Simulation summary

PBE gives CrB-type calcium monosilicide (Cmcm) ([010] axis strained uniaxially by -2%) an a-axis length of 4.569 Å, a b lattice parameter of 10.55 Å, a lattice parameter c of 3.916 Å, a D_calc of 2.399 g cm⁻³, a mean nearest-neighbour (NN) spacing of 2.762 Å and a min. Ca–1NN distance of 3.073 Å. In the lab, CaSi (Cmcm) shows a = 4.59, b = 10.795, c = 3.91 Å (diffraction, on the paper's own axes). In the lab, unstrained CaSi (orthorhombic, Cmcm) shows a density of 2.39 g/cm³ (298 K). LDA predicts that TaGeC2 (P6_3mc) has an a-axis length of 3.251 Å, a lattice parameter c of 11.22 Å, a D_calc of 8.978 g cm⁻³ and a mean nearest-neighbour (NN) spacing of 2.007 Å. PBE predicts that Sb4GaVO10 (Cm) (-0.8% (001) biaxial strain) has an a-axis length of 5.381 Å, a b lattice parameter of 16.28 Å, a lattice parameter c of 5.566 Å, a D_calc of 5.231 g cm⁻³, a mean nearest-neighbour (NN) spacing of 1.901 Å and a min. V–1NN distance of 1.719 Å. PBE gives PdPtGeSi (Pm) (-4.5% (100) biaxial strain) an a-axis length of 6.039 Å, a b lattice parameter of 3.475 Å, a lattice parameter c of 5.875 Å, a D_calc of 10.83 g cm⁻³, a mean nearest-neighbour (NN) spacing of 2.462 Å and a min. Si–1NN distance of 2.434 Å. r2SCAN gives Ga5AlAs6 (P3m1) an a-axis length of 4.011 Å, a lattice parameter c of 19.63 Å, a D_calc of 5.011 g cm⁻³ and a mean nearest-neighbour (NN) spacing of 2.453 Å. r2SCAN predicts that W2MoCrC4 (Pmm2) (Pmm2 order with 44% unlike pairs) has an a-axis length of 2.881 Å, a b lattice parameter of 5.568 Å, a lattice parameter c of 4.964 Å, a D_calc of 11.75 g cm⁻³ and a mean nearest-neighbour (NN) spacing of 2.144 Å. PBE gives LaCuCoSn2 (P4/nmm) an a-axis length of 4.533 Å and a lattice parameter c of 10.28 Å. PBEsol gives scandium oxysulfide (Sc2O2S) (P6_3/mmc) ([1-100] axis strained uniaxially by +1.5%) an a-axis length of 3.544 Å, a lattice parameter c of 12.41 Å, a D_calc of 3.827 g cm⁻³, a mean nearest-neighbour (NN) spacing of 2.214 Å, a min. Sc–1NN distance of 2.094 Å and a maximum distance from Sc to its first-shell neighbors of 2.141 Å. Experiment gives unstrained Sc2O2S (P63/mmc) a = 3.52, c = 12.519 Å. PBE+U gives NiZn2MoO6 (R3) an a-axis length of 5.211 Å and a lattice parameter c of 13.93 Å. r2SCAN gives ZrGeSi2O8 (P3) (under an applied pressure of 2 GPa) an a-axis length of 5.109 Å, a lattice parameter c of 9.279 Å, a D_calc of 2.755 g cm⁻³, a mean nearest-neighbour (NN) spacing of 1.649 Å, a min. Zr–1NN distance of 1.947 Å and a maximum distance from Zr to its first-shell neighbors of 1.954 Å. rev-vdW-DF2 gives SnZnSSe (P-6m2) an a-axis length of 3.974 Å, a lattice parameter c of 17.40 Å, a D_calc of 4.118 g cm⁻³ and a mean nearest-neighbour (NN) spacing of 2.505 Å. r2SCAN+D3(BJ) gives SnReS2Se2 (P3m1) an a-axis length of 3.489 Å, a lattice parameter c of 24.47 Å, a D_calc of 6.784 g cm⁻³, a mean nearest-neighbour (NN) spacing of 2.549 Å, a min. S–1NN distance of 2.427 Å and a maximum distance from S to its first-shell neighbors of 2.574 Å. PBE gives CoNiCu (I4mm) an a-axis length of 2.501 Å, a lattice parameter c of 10.79 Å, a D_calc of 8.917 g cm⁻³ and a mean nearest-neighbour (NN) spacing of 2.464 Å. rev-vdW-DF2 gives B2NP (Pmm2) (at 1 GPa) an a-axis length of 2.828 Å, a b lattice parameter of 6.797 Å, a lattice parameter c of 5.046 Å, a D_calc of 2.281 g cm⁻³, a mean nearest-neighbour (NN) spacing of 1.562 Å and a min. B–1NN distance of 1.457 Å. PBE+D3(BJ) predicts that trigonal Se (P3221) has an a-axis length of 4.057 Å, a lattice parameter c of 5.132 Å, a D_calc of 5.377 g cm⁻³, a mean nearest-neighbour (NN) spacing of 2.443 Å, a min. Se–1NN distance of 2.443 Å and a maximum distance from Se to its first-shell neighbors of 2.443 Å. As measured, it has a = 4.368, c = 4.958 Å (trigonal chain structure, x-ray diffraction) and a density of 4.79 g/cm³ (metallic, 298 K). PBE gives ScGa3Al2N6 (P3m1) (at 4 GPa) an a-axis length of 3.206 Å, a lattice parameter c of 15.61 Å, a D_calc of 4.686 g cm⁻³, a mean nearest-neighbour (NN) spacing of 1.936 Å, a min. Ga–1NN distance of 1.950 Å and a maximum distance from Ga to its first-shell neighbors of 1.975 Å. PBEsol predicts that K2Hf2O5 (Pnna) has an a-axis length of 5.781 Å, a b lattice parameter of 10.64 Å, a lattice parameter c of 8.652 Å, a D_calc of 6.428 g cm⁻³, a mean nearest-neighbour (NN) spacing of 2.144 Å and a min. K–1NN distance of 2.534 Å. PBE predicts that TiNb3Co8 (P-4m2) (-0.5% (001) biaxial strain) has an a-axis length of 4.719 Å, a lattice parameter c of 6.742 Å, a D_calc of 8.826 g cm⁻³, a mean nearest-neighbour (NN) spacing of 2.489 Å, a min. Ti–1NN distance of 2.765 Å and a maximum distance from Ti to its first-shell neighbors of 2.885 Å. PBE gives TiTa (Cmmm) (-0.5% biaxial strain in the (010) plane) an a-axis length of 3.269 Å, a b lattice parameter of 4.666 Å, a lattice parameter c of 4.613 Å, a D_calc of 10.80 g cm⁻³, a mean nearest-neighbour (NN) spacing of 2.827 Å and a min. Ti–1NN distance of 2.827 Å. r2SCAN predicts that hessite (silver telluride) has an a-axis length of 7.992 Å, a b lattice parameter of 4.499 Å, a lattice parameter c of 9.056 Å, a D_calc of 8.245 g cm⁻³, a mean nearest-neighbour (NN) spacing of 2.865 Å and a β (conventional cell) of 121.9 deg. Experimentally, it has a = 8.162, b = 4.467, c = 8.973 Å (monoclinic beta phase, P21/c setting, on the paper's own axes) and a density of 8.5 g/cm³ (hessite). PBE gives MgZnTe2 (Pmn21) an a-axis length of 4.468 Å, a b lattice parameter of 7.811 Å, a lattice parameter c of 7.319 Å, a D_calc of 4.484 g cm⁻³ and a mean nearest-neighbour (NN) spacing of 2.713 Å. r2SCAN predicts that ZrTa7C8 (P2/m) (under an applied pressure of 5 GPa) has an a-axis length of 5.476 Å, a b lattice parameter of 3.163 Å, a lattice parameter c of 10.49 Å, a D_calc of 13.50 g cm⁻³, a mean nearest-neighbour (NN) spacing of 2.223 Å and a min. Ta–1NN distance of 2.205 Å. PBEsol gives GeSiO4 (I4_1md) (+0.5% (001) biaxial strain) an a-axis length of 6.126 Å, a lattice parameter c of 5.561 Å, a D_calc of 5.242 g cm⁻³, a mean nearest-neighbour (NN) spacing of 1.790 Å, a min. Ge–1NN distance of 1.869 Å and a maximum distance from Ge to its first-shell neighbors of 1.891 Å. PBEsol gives alpha-cadmium orthotellurate an a-axis length of 5.516 Å, a b lattice parameter of 5.664 Å, a lattice parameter c of 9.771 Å, a D_calc of 7.387 g cm⁻³, a mean nearest-neighbour (NN) spacing of 2.033 Å and a β (conventional cell) of 124.3 deg. In experiments on Cd3TeO6 (P21/c), a = 5.499, b = 5.639 Å (X-ray diffraction, on the paper's own axes). PBE gives LiAgB2Si2 (P-3m1) an a-axis length of 3.432 Å, a lattice parameter c of 7.990 Å, a D_calc of 3.924 g cm⁻³, a mean nearest-neighbour (NN) spacing of 2.250 Å, a min. Ag–1NN distance of 2.873 Å and a maximum distance from Ag to its first-shell neighbors of 2.943 Å. r2SCAN+D3(BJ) gives demicheleite-(I) (bismuth sulfoiodide) ([100] axis strained uniaxially by -4.5%) an a-axis length of 8.217 Å, a b lattice parameter of 4.189 Å, a lattice parameter c of 10.64 Å, a D_calc of 6.674 g cm⁻³, a mean nearest-neighbour (NN) spacing of 2.806 Å and a min. S–1NN distance of 2.596 Å. In experiments on BiSI (Pnma), a = 8.516, b = 4.176, c = 10.264 Å (powder, 300 K, synchrotron XRD, on the paper's own axes). In experiments on unstrained BiSI (Pnma), the density is 6.87 g/cm³ (298 K, X-ray). PBEsol gives Ni3PdSi4 (Pm) an a-axis length of 5.207 Å, a b lattice parameter of 3.393 Å, a lattice parameter c of 5.671 Å, a D_calc of 6.543 g cm⁻³, a mean nearest-neighbour (NN) spacing of 2.298 Å and a β (conventional cell) of 90.29 deg. PBE gives Ge4SnC3 (P3m1) an a-axis length of 3.514 Å, a lattice parameter c of 12.10 Å, a D_calc of 5.714 g cm⁻³ and a mean nearest-neighbour (NN) spacing of 1.995 Å. r2SCAN gives TaNb2WO8 (P-1) ([010] axis strained uniaxially by -2%) an a-axis length of 4.978 Å, a b lattice parameter of 5.542 Å, a lattice parameter c of 5.698 Å, a D_calc of 8.196 g cm⁻³, a mean nearest-neighbour (NN) spacing of 1.994 Å and a min. O–1NN distance of 1.960 Å. PBEsol gives GeSi7 (R3m) (-0.8% (0001) biaxial strain) an a-axis length of 3.830 Å, a lattice parameter c of 37.93 Å, a D_calc of 2.784 g cm⁻³, a mean nearest-neighbour (NN) spacing of 2.349 Å, a min. Si–1NN distance of 2.346 Å and a maximum distance from Si to its first-shell neighbors of 2.396 Å. PBE+D3(BJ) predicts that W3MoS8 (P-6m2) (+2.4% (0001) biaxial strain) has an a-axis length of 3.228 Å, a lattice parameter c of 24.04 Å, a D_calc of 6.918 g cm⁻³, a mean nearest-neighbour (NN) spacing of 2.422 Å, a min. Mo–1NN distance of 2.417 Å and a maximum distance from Mo to its first-shell neighbors of 2.417 Å. PBE gives Ba2ZnBiSb (Ima2) (+1.2% (100) biaxial strain) an a-axis length of 7.097 Å, a b lattice parameter of 14.60 Å, a lattice parameter c of 7.430 Å, a D_calc of 5.786 g cm⁻³, a mean nearest-neighbour (NN) spacing of 3.082 Å and a min. Bi–1NN distance of 2.897 Å.